Simulation summary

V2IrCoGe2 [Pm], Ni substituting for Ir (site 3 of 4), 1 in 8 by r2SCAN -> cell parameter a 6.897 angstrom, lattice parameter b 3.968 angstrom, cell length c 13.20 angstrom, average bond length at the dopant site (8 nearest neighbors) 2.422 angstrom, change in cell volume per atom -0.951 %
Zr2PtGa2 [P4/mbm, No. 127], vanadium atom occupying a zirconium lattice site, site fraction 1/12 by HSE06 -> average DOS within approximately ±0.4 eV of the Fermi level 0.291 states/eV per atom, spin polarization around the Fermi energy -3.30 %, max. atomic spin moment ms 2.262 μB
La3RhIn3Sn2 [P-62m, No. 189] by PBEsol -> B0 70 GPa
LiMgInO3 [Imm2, No. 44], (010) face, 4.3-Å-thick slab by MGGAC -> ionisation energy 5.8 eV
ScHfCoZn [P4mm, No. 99], (110) face, 9.0-Å-thick slab by r2SCAN -> surface energy 1.8 J/m²
GeSiC [I-4m2, No. 119], (100) face, 6.6-Å-thick slab by r2SCAN+D3(BJ) -> calculated band gap 0.0 eV
tetragonal BaTiO3, hafnium atom occupying a titanium lattice site, Hf doping level: 12.5% by ωB97X -> calculated widest band gap in the vicinity of the Fermi level 8.454 eV, calculated energy gap between occupied and unoccupied states 8.454 eV [lab value: undoped BaTiO3 (tetragonal, P4mm): band gap = 3.3 eV]
γ-Ti3O5 [C2/c] by r2SCAN -> cell parameter a 10.09 angstrom, lattice parameter b 5.029 angstrom, cell length c 7.201 angstrom [lab value: a = 10.115, b = 5.074, c = 7.182 Å (on the paper's own axes)]